Calculated properties

Formula, Symmetry, Case, Method, Remark, Result, measured
In2AlN2Sb, #119, -, revTPSS, -, calculated energy band gap 0.00 eV, -
TiWVC, #186, -, GGA-PBEsol, without LO-TO splitting, top zone-centre optical mode 696 1/cm, -
WC-type molybdenum phosphide, -, pressure: 16 GPa, GGA-PBEsol, -, "density of states within about 0.2 eV of the Fermi energy 0.339 states/eV per atom; mean magnitude of the group velocity on the Fermi surface 6.965 10⁵ m/s; orientationally averaged unscreened plasma frequency 5.910 eV; bare in-plane plasma frequency ω_p,ab 5.585 eV; Drude ħω_p (c-axis component) 6.511 eV; orientation-averaged ρλ product 10.61 10⁻¹⁶ Ω m²", -
Os, P63/mmc, -, GGA-PBE, without LO-TO splitting, top zone-centre optical mode 211 1/cm, -
L11 PtCu, -, "biaxial ε_∥ = +3%, (0001) plane", GGA-PBEsol, -, "mean magnitude of the group velocity on the Fermi surface 6.262 10⁵ m/s; orientationally averaged unscreened plasma frequency 6.536 eV; bare in-plane plasma frequency ω_p,ab 7.334 eV; Drude ħω_p (c-axis component) 4.538 eV; orientation-averaged ρλ product 8.678 10⁻¹⁶ Ω m²; ab-plane ρ × λ 6.890 10⁻¹⁶ Ω m²", -
TiV2CN2, #187, -, GGA-PBEsol, -, compression modulus 303 GPa, -
Lu2VAsO8, I-4m2, -, GGA-PBEsol, -, Voigt–Reuss–Hill shear modulus 59.03 GPa; aggregate Young's modulus Y (VRH) 156.1 GPa; Γ-point frequency of the computational cell's topmost phonon branch 899.8 1/cm; mixing enthalpy with respect to I41/amd LuVO4 and I41/amd LuAsO4 0.299 meV atom⁻¹; ν_H 0.322; isotropic aggregate V_P 5.842 km s⁻¹, -
B2 CoGa, #221, -, GGA-PBEsol, -, theoretical density 9.330 g/cm^3; average nearest-neighbor distance ⟨d_NN⟩ 2.459 Å; lattice parameter a 2.840 Å; average distance from the Co site to its 8 nearest neighbors 2.459 Å, a = 2.88 Å (CsCl type)
TiWC, #156, -, r2SCAN meta-GGA, -, "elastic modulus C13 131.3 GPa; elastic modulus C33 500.3 GPa; elastic modulus C44 116.1 GPa; orientationally averaged unscreened plasma frequency 1.562 eV; bare in-plane plasma frequency ω_p,ab 1.498 eV; Drude ħω_p (c-axis component) 1.681 eV", -
ordered Mg0.5Hg0.5S, #115, "(001)-plane biaxial strain: +2%, cell clamped out of plane", DFT-LDA, -, E(ε) − E(0) 7.699 meV atom⁻¹; half-trace of the in-plane stress tensor (compression negative) 2.560 GPa, -
cubic perovskite cesium cadmium fluoride, #221, -, PW91, doubtful, harmonic mean of the directional hole effective masses 0.994 m₀, -
pyrite-type RuS2, Pa-3, -, PET-OMAD-S (machine-learned potential), -, Voigt–Reuss–Hill shear modulus 119.6 GPa; aggregate Young's modulus Y (VRH) 291.4 GPa; elastic modulus C11 397.4 GPa; elastic modulus C12 60.05 GPa; elastic modulus C44 94.68 GPa; ν_H 0.218, -
Mg3NF3, #221, -, PET-OMAD-S (machine-learned potential), -, "lowest zone-centre optic mode frequency (negative when imaginary) 189.2 1/cm; Tr(κ_L)/3 at 300 K 18.86 W m⁻¹ K⁻¹; κ_l,avg (300 K, no isotope scattering) 19.38 W m⁻¹ K⁻¹", -
D022 TaAl3, I4/mmm, -, GGA-PBEsol, -, density of states within about 0.2 eV of the Fermi energy 0.157 states/eV per atom; mean magnitude of the group velocity on the Fermi surface 3.501 10⁵ m/s; Voigt–Reuss–Hill shear modulus 109.6 GPa; aggregate Young's modulus Y (VRH) 260.4 GPa; elastic modulus C11 260.1 GPa; elastic modulus C12 102.6 GPa, -
layered LiCoO2, R-3m, -, PBEsol0, -, calculated energy band gap 4.79 eV, -
cubic BaF2, Fm-3m, at 12 GPa, DFT-LDA, -, "calculated direct gap E_g,dir 7.407 eV", BaF2 (Fm-3m) at ambient pressure: smallest direct gap 11.0 eV (far-UV reflectance)